DFT-r2SCAN gives Fr4AuBr3 (Cmmm) a formation energy from the elements of -1.6 eV atom⁻¹.
DFT-r2SCAN predicts that ordered CdS0.2Te0.8 (C2/m) has a formation energy from the elements of -0.4 eV atom⁻¹.
DFT-HSE06 predicts that Ca3YPt4 (I4/mmm) (+1.5% uniaxial strain along [001], other dimensions held) has a calculated E_gap of 0.0 eV.
SG4 predicts that Ag2Cu2Al (Imm2) (remark: doubtful: it includes the strain energy of another functional's geometry) has a formation energy from the elements of 0.0 eV atom⁻¹.
In the lab, unstrained TiPd (Pm-3m) shows a volume of 16.08 Å³/atom (diffraction). MACE-MPA-0 (machine-learned potential) predicts that B19 TiPd (Pmma) (+0.5% uniaxial strain along [001]) has a volume per atom of 16 Å^3/atom.
DFT-PBEsol predicts that In2B2As3Sb (Fmm2) has a formation energy from the elements of 0.3 eV atom⁻¹.
Experimentally, unstrained LaCuO3 (trigonal, R-3c) has a = 5.499, c = 13.217 Å. DFT-r2SCAN predicts that LaCuO3 (R-3c) (+1% uniaxial strain along [11-20]) has a unit-cell parameter a of 5.473 Å, a unit-cell edge length c of 13.18 Å, a crystal density of 7.232 g/cm³, an average distance from each atom to its closest neighbor of 2.050 Å, a distance from lanthanum to the closest atom in its first coordination shell of 2.453 Å and a first-shell La bond distance (max.) of 2.827 Å.
PET-OMat-S (machine-learned potential) predicts that TiAgAl (P63/mmc) has a formation energy from the elements of -0.2 eV atom⁻¹.
When Mo3Ge (Pm-3n) is measured, the Debye temperature is 510 K (polycrystal, calorimetric, low-temperature specific heat). DFT-r2SCAN predicts that A15 Mo3Ge has a v_L (polycrystal) of 6.515 km s⁻¹, a v_t (polycrystal) of 3.587 km s⁻¹ and a Debye temperature derived from elastic moduli of 482.5 K.
SevenNet-0 (machine-learned potential) gives Zn3SnO (Pm-3m) a volume per atom of 16 Å^3/atom.
WC predicts that a two-dimensional structure of TaS2 (tantalum disulfide) (+2.4% uniaxial strain in its plane, at right angles to a shortest lattice vector) has a calculated E_gap of 0.0 eV.
DFT-PBEsol gives Zr3MnAl3Si2 (P-62m) (remark: without LO-TO splitting) a highest-frequency Γ mode without LO–TO splitting of 386 cm⁻¹.
MS1 predicts that χ-WCo3 has a DOS near E_F (about ±0.2 eV) of 0.580 states/eV per atom, a spin polarization P close to the Fermi level of 23.43 % and a maximum local spin moment of 0.700 μB.
DFT-PBEsol gives TaNbCo2Si4 (P-4m2) a lowest zone-centre optic mode frequency (negative when imaginary) of -126.7 cm⁻¹.
LDA (VWN) gives Hf2CrRh (P4/mmm) a DOS near E_F (about ±0.2 eV) of 0.850 states/eV per atom, a ⟨v_F⟩ of 2.949 10⁵ m/s and a maximum local spin moment of 0.000 μB.
DFT-HSE06 gives GeSb4STe6 (P-3m1) a calculated smallest valence-to-conduction band gap at the same k-point of 0.493 eV.
Stillinger-Weber (force field) gives CdHgSSe (I-4m2) a Voigt–Reuss–Hill shear modulus of 28.12 GPa, a modulus of elasticity (Hill average) of 72.66 GPa, a highest Γ-point phonon frequency of the simulation cell of 358.6 cm⁻¹, an E − E(Pmm2 ordering) of 0.221 meV/atom, a Poisson's ratio (Voigt–Reuss–Hill average) of 0.292 and a v_L (polycrystal) of 3.790 km s⁻¹.
PET-MAD-S 1.6+D3(BJ) (machine-learned potential) predicts that MgZnSe2 (P-6m2) (+3% uniaxial strain along [0001]) has an E_strain of 3.654 meV/atom and a uniaxial stress (+ tensile, − compressive) of 1.592 GPa.
DFT-PBEsol predicts that NaCd4Bi3 (P4/mmm) has a R at 589 nm of 51.46 %, a n at 589 nm of 3.620, an extinction coefficient κ (λ = 589 nm) of 2.913, a n at 193 nm of 0.471 and an extinction coefficient κ (λ = 193 nm) of 1.742.
DFT (LDA) predicts that Ru3Ir4Co (Amm2) (remark: doubtful: it includes the strain energy of another functional's geometry) has a formation energy from the elements of 0.0 eV atom⁻¹.
DFT-PBEsol predicts that Mg3La3Pt2Li (P-62m) has a volume per atom of 24 Å^3/atom.
DFT-HSE06 predicts that Nb3VAu2 (P-1) has a calculated E_gap of 0.0 eV.
DFT-r2SCAN predicts that Cu2HgGeTe4 (C2) has a volume per atom of 29 Å^3/atom.
DFT-PBEsol predicts that TiMnCo4 (F-43m) has a unit-cell parameter a of 6.533 Å, a crystal density of 8.066 g/cm³, an average distance from each atom to its closest neighbor of 2.438 Å, a distance from cobalt to the closest atom in its first coordination shell of 2.303 Å and a first-shell Co bond distance (max.) of 2.316 Å.